Computed values

Crystal, Space group, System, Theory, Result, measured
Al₄GeO₈, #35, -, HSE06, calculated energy band gap 5.95 eV, -
FeO₃V, #14, -, r2SCAN+U, largest atom-resolved magnetic moment 3.88 μB; Js 0.71 T; energy of the lowest non-ferromagnetic order relative to the ferromagnetic state -155 meV per magnetic atom, "FeO3V (phase not stated): saturation moment per atom 0.03 μB (4.2 K, at 11 kG, weak net moment, vibrating coil magnetometer)"
ferroelastic O₈P₂Pb₃, -, -, r2SCANh, mean atomic volume 14.3 A^3/atom, "volume 13.91 Å³/atom (298 K, diffraction)"
Co₂IrO₆, #162, -, HSE06, calculated energy band gap 1.12 eV, -
Cs₄Pb₈Sn, #107, start: r²SCAN, derived from DFT (r2SCAN), r²SCAN bandgap before the G₀W₀ correction 0.99 eV, -
Mn3AlC, Pm-3m, -, r2SCAN, largest atom-resolved magnetic moment 2.96 μB; Js 0.00 T; abs((N_↑ − N_↓)/(N_↑ + N_↓)) at EF 0.00 %; energy of the lowest non-ferromagnetic order relative to the ferromagnetic state -16 meV per magnetic atom, "ordered moment 1.25 μB (perovskite type, for Mn), saturation moment per atom 0.75 μB (cubic perovskite)"
Se₅Zr₃, #70, -, r2SCAN+rVV10, net magnetic moment μ 0.00 μ_B/atom, -
ordered In₀.₂Al₀.₈N, #4, -, G0W0 with the Bethe-Salpeter equation (from r2SCAN), calculated Eg^opt (G0W0+BSE) 4.57 eV; lowest direct excitonic transition energy from G₀W₀ and the Bethe–Salpeter equation 4.57 eV; calculated excitonic binding energy entering the optical bandgap 0.18 eV, "In0.2Al0.8N (alloy, P63mc): band gap 4.24 eV (film, along c, 300 K, spectroscopic ellipsometry)"